Calculated properties

We ran r²SCAN on Ca4GaSnN2 [#38] and found that its DOS at E_F with SOC is 0.20 per eV per atom.

We ran r²SCAN on CuAmOSe [#129] and found that its saturation magnetisation μ_0M_s is 1.02 T and its spin polarization of the density of states at the Fermi level is 100 %.

We ran HSE06 on MgSn2O2(PO4)2 [#43] and found that its computed E_g is 4.8 eV.

We ran r²SCAN on alpha′-Ag3In and found that its 400–700 nm absorption cross section per volume of a sphere in water in the small-particle limit is 20 μm²/μm³ and its 700–1350 nm absorption cross section per volume of a sphere in water in the small-particle limit is 1.7 μm²/μm³.

We ran r²SCAN on Y4ON3 [#221] and found that its bulk modulus B is 170 GPa.

When YRh4B4 [P42/n] is calculated with r²SCAN, the atomic volume is 12 Å3/atom. When YRh4B4 (P42/nmc) is measured, the volume is 11.59 Å³/atom (diffraction).

We ran r²SCAN on LaAlGe2 [#63] and found that its ΔH_f is -0.6 eV/atom.

When FeAs4 [#15] is calculated with r²SCAN, the number of electrons in occupied 3d states per Fe atom is 7.0, the occupied Fe 3d band center relative to the valence band maximum is -1.34 eV, the number of electrons in occupied 4s states per As atom is 1.7, the occupied As 4s band center relative to the valence band maximum is -11.17 eV, the number of electrons in occupied 4p states per As atom is 3.3 and the occupied As 4p band center relative to the valence band maximum is -3.83 eV.